DFT results

formula	symmetry	system	measured	method	remark	calculated electronic band gap [eV]
TlCu$_{2}$SbS$_{4}$	No. 40	-	-	HSE06	-	2.0
KTe$_{2}$O$_{6}$	No. 166	-	-	r²SCAN	-	1.1
Mg$_{2}$Mo$_{3}$O$_{8}$	No. 160	-	-	HSE06	-	2.5
Ca2Hf5O12	P1	no spin	-	HSE06	-	6.3
Pb3O4	Pbam	-	Pb3O4 (P42/mbc): band gap 2.1 eV (powder, optical)	HSE06 with spin-orbit coupling	-	1.8
SrZn$_{2}$Sb$_{2}$	No. 164	-	band gap 0.27 eV (polycrystal, thermal gap from the Seebeck maximum)	HSE06	-	0.4
MgPtO3	R-3	-	-	HSE06	-	3.9
Be3CoS4	I-42m	-	-	HSE06	-	3.1
BiInS$_{3}$	No. 62	-	BiInS3 (Pnma): band gap 1.3 eV (film, 500 nm, optical absorption)	HSE06	-	2.2
Na$_{2}$MgCd$_{3}$Al$_{2}$Te$_{8}$	No. 81	-	-	HSE06	-	2.2
Pr$_{8}$Ni$_{4}$O$_{17}$	No. 5	-	-	r²SCAN	4f levels left out	0.5
CuAlGe2P4	I-4	-	-	HSE06	-	1.6
Hg$_{2}$W$_{3}$MoSe$_{8}$	No. 164	-	-	HSE06	-	0.8
Cu2B2SeS3	C2	-	-	HSE06	-	2.6
CsYO$_{2}$	No. 166	-	-	HSE06	-	4.0
V$_{2}$OF$_{9}$	No. 2	-	-	r²SCAN+U+rVV10	-	1.6
FePd$_{3}$	No. 139	-	FePd3 (Pm-3m): band gap 0 eV (a metal, no gap)	r²SCAN	-	0.0
O3-sodium cobalt oxide	-	-	-	HSE06	-	4.1
Li$_{2}$TiS$_{3}$	No. 15	-	-	r²SCAN	-	1.1
Y$_{2}$TiS$_{5}$	No. 55	-	-	rev-vdW-DF2	-	0.0
Tb$_{2}$Pd$_{2}$O$_{7}$	No. 227	-	-	HSE06	4f levels left out	2.6
BaBi$_{3}$	No. 12	-	-	r²SCAN+rVV10	-	0.0
(Se$_{6}$)(Te$_{3}$Se$_{3}$)	No. 146	-	-	HSE06	-	1.8
ScCoB$_{4}$	No. 55	-	-	r²SCAN	-	0.0
RbRaYWO$_{6}$	No. 216	-	-	HSE06	-	3.9
LiBe2AlSe4	I-4	-	-	evGW0	-	4.5
SiSeS	No. 24	-	-	HSE06	-	3.5
Tl$_{2}$MgNiAl$_{10}$F$_{36}$	No. 2	-	-	HSE06	-	6.8
Mg$_{4}$BiSb$_{2}$Te	No. 166	-	-	optB86b-vdW	-	0.0
Cd$_{2}$Se$_{3}$S	No. 4	-	-	r²SCAN	-	1.1
YAlSeS$_{2}$	No. 62	-	-	evGW0	-	3.2
Li5Cu4V3S12	P222	-	-	HSE06	-	2.1